{"compound": "BaAlSiH", "space_group": "P3m1", "system": "-2.4% uniaxial strain along [0001], other dimensions held", "method": "DFT-PBEsol", "avg. NN distance r_NN [angstrom]": 2.135, "shortest bond length from Si to its first coordination sphere [angstrom]": 2.508, "distance from Si to its farthest first-shell neighbor [angstrom]": 2.508}
{"compound": "wurtzite zinc sulfide", "system": "biaxially strained by -0.75% in the (0001) plane", "method": "DFT-PBEsol", "remark": "without LO-TO splitting", "highest optical phonon frequency at Γ [cm^-1]": 341, "experiment": "unstrained ZnS (F-43m): highest zone-centre phonon 277.5 cm⁻¹ (16 K, Raman scattering)"}
{"compound": "Ga2AlP3", "space_group": "I-4m2", "method": "PET-OMAD-S (machine-learned potential)", "volume per atom [A^3/atom]": 20.2}
{"compound": "YScIn₂N₄", "space_group": "#166", "method": "DFT (r2SCAN)", "hole eff. mass (directional harmonic avg.) [m_0]": 0.625}
{"compound": "AlCu", "space_group": "P63/mmc", "method": "DFT-PBEsol", "volume per atom [A^3/atom]": 13.2, "experiment": "AlCu (C2/m): volume 14.03 Å³/atom (diffraction)"}
{"compound": "B1 barium sulfide", "system": "biaxially strained by +2% in the (001) plane", "method": "PBE+D3(BJ)", "calculated minimum direct band gap [eV]": 2.266, "experiment": "unstrained BaS (NaCl type, Fm-3m): smallest direct gap 3.94 eV (single crystal, 2 K, direct gap at X point)"}
{"compound": "In", "space_group": "Im-3m", "method": "PW91", "volume per atom [A^3/atom]": 27.4, "experiment": "In (I4/mmm): volume 26.14 Å³/atom (diffraction)"}
{"compound": "zircon-type lutetium orthovanadate", "space_group": "#141", "system": "pressurized to 3 GPa", "method": "DFT-PBEsol", "shear modulus (VRH average) [GPa]": 56.79, "isotropic Young's modulus in the Voigt–Reuss–Hill (VRH) scheme [GPa]": 152.6, "elastic stiffness coefficient c11 [GPa]": 295.1, "elastic stiffness coefficient c12 [GPa]": 67.55, "elastic stiffness coefficient c13 [GPa]": 102.4}